Formula & Symmetry & Case & Functional & Remark & Result & expt. \\
\hline
Pb2ZrTiO6 & Pmm2 & +0.5% biaxial strain in the (010) plane & GGA-PBE & - & atomic volume 14 Å³/atom & - \\
Bi$_2$SeTe$_2$ & - & 2D form & GGA-PBE & - & VBM depth below vacuum 5.2 eV & - \\
tetragonal SrBi$_2$TiO$_6$ & P4/mmm & - & LDA & - & magnetization M 0.2 μ_B/atom & - \\
MgZnSe2 & R3m & +0.75% biaxial strain in the (0001) plane & GGA-PBEsol & - & theoretical band gap E$_g$ 1.6 eV & - \\
trigonal CeCuSnH & P-3m1 & - & GGA-PBE & - & elastic stiffness coefficient c$_{44}$ 60.43 GPa; ν (Hill average) 0.247; longitudinal sound velocity v$_l$ (polycrystalline) 4.293 km/s; polycrystalline transverse sound velocity 2.489 km/s; Debye characteristic temperature from elastic data 314.2 K & - \\
trigonal LiAuCl$_2$ & P3m1 & - & GGA-PBE & doubtful & ⟨ε$_∞$⟩ 3.782 & - \\
InAlSb2 & P-4m2 & +0.5% uniaxial strain along [100] & GGA-PBEsol & - & lowest ω$_{opt}$(Γ) (< 0 if imaginary) 47.50 1/cm & - \\
tetragonal AuGaSeTe & P4/mmm & - & GGA-PBE & without LO-TO splitting & top zone-centre optical mode 173 1/cm & - \\
vaterite calcium carbonate (Ama2 model) & - & (001)-plane biaxial strain: -1% & GGA-PBE & - & m$_e$* 2.00 m_e & - \\
tetragonal Ba$_4$Zr$_3$SnO$_{12}$ & P4/mmm & (001)-plane biaxial strain: +2% & rigid-ion Morse (force field) & - & atomic volume 15 Å³/atom & - \\
Heusler Co$_2$ZnGe & - & - & GGA-PBEsol & - & atomic volume 11 Å³/atom & - \\
tetragonal RbSrBr$_2$I & P4/mmm & - & GGA-PBE & - & m$_h$* (harmonic average over directions) 1.602 m_e & - \\
monoclinic V$_3$Mn$_3$Si$_2$ & Pm & - & GGA-PBEsol & - & E$_{form}$ -0.5 eV per atom & - \\
In2PAs & P3m1 & - & GGA-PBE & - & atomic volume 28 Å³/atom & - \\
HfO2 & P42/nmc & - & SCAN & - & atomic volume 11 Å³/atom & HfO2 (P21/c): volume 11.53 Å³/atom (diffraction) \\
orthorhombic Ti$_5$V$_3$Si$_8$ & Cmmm & uniaxial strain ε = +1% along [001] & r²SCAN & - & longest center-to-vertex distance in the Si coordination polyhedron 2.867 angstrom & - \\